DFT results

We ran HSE06, of the electrons alone, at long wavelengths on Cs₂TiW₃O₁₂ in No. 166 and found that its optical anisotropy Δn is 0.006 and its refr. index is 2.208.
We ran r²SCAN on CaIrIn₄ in No. 51 and found that its ρ(300 K) is 20.4 μΩ·cm.
When PmRu₂CP in No. 63 is calculated with r²SCAN (remark: 4f moments left out), the total magnetic moment per atom is 0.00 μ_B/atom.
When GaZrS₃ in No. 156 is calculated with r²SCAN+rVV10, the calculated band gap Eg is 0.70 eV.
We ran GGA-PBE on AgSrN in No. 131 and found that its E_f is -0.21 eV/atom.
We ran r²SCAN on AgSbP₂S₆ in No. 148 (remark: without LO-TO splitting) and found that its top zone-centre optical mode is 557 1/cm.
When Pt₂AlSbO₈ in No. 44 is calculated with r²SCAN, Reuss's bound at 300 K, the r2SCAN Reuss-averaged bulk modulus at 300 K is 231.9 GPa.
We ran r²SCAN on K₄B₃N₃ in No. 150 and found that its photon-energy span of the optically clear window above the lowest-lying plasmon mode is 2.50 eV, its width of the spectral range with hyperbolic behavior is 0.21 eV, its C* value in CIELAB colour space is 16, its L* is 93, its a* is -2 and its CIELAB b* is 15.
We ran r²SCAN on ThTe₂I₂ in No. 2 and found that its CBM effective mass is 1.51 m₀.
When YRu₂B₂ in No. 70 is calculated with r²SCAN, for the best-conducting or the mean polarisation (remark: above a zero of ε1 at 1.09 eV that is too damped to count), the ħω_p of the lowest plasmon (most conductive polarisation or polarisation average) is 15.71 eV.
When NaBeBO₃ in No. 176 is calculated with r²SCAN (remark: without LO-TO splitting), the top zone-centre optical mode is 1269 1/cm.
When LiAlSnSe4 in I-4 is calculated with r²SCAN+rVV10, the E_f is -0.87 eV/atom.
We ran HSE on gallium(III) sulfide (Ga₂S₃) in No. 160 and found that its calculated Eg^dir is 2.95 eV. As measured, Ga2S3 (monoclinic, Cc) has a band gap of 3.05 eV (single crystal, 300 K, thermoreflectance).
We ran r²SCAN on ZnBr₂O₄ in No. 122 and found that its mass per unit volume is 4.03 g cm⁻³, its energy above the convex hull of competing phases is 306 meV/atom and its crystal binding energy relative to isolated atoms is 2.39 eV/atom.
We ran r²SCAN+rVV10 on vanadium antimonide (VSb) in No. 63 and found that its volume per atom is 20.8 Å³/atom.
We ran r²SCAN+rVV10 on Cs2Ti3O7 in P-421m and found that its total magnetic moment per atom is 0.00 μ_B/atom.